Simulation summary

Ba2In2O5 (I-42m) | r2SCAN with spin–orbit coupling | E$_{g}$ (r2SCAN+SOC): 2.03 eV [measured: Ba2In2O5 (Ima2): optical gap = 2.94 eV (at an unstated temperature, by diffuse reflectance spectroscopy, on a polycrystal)]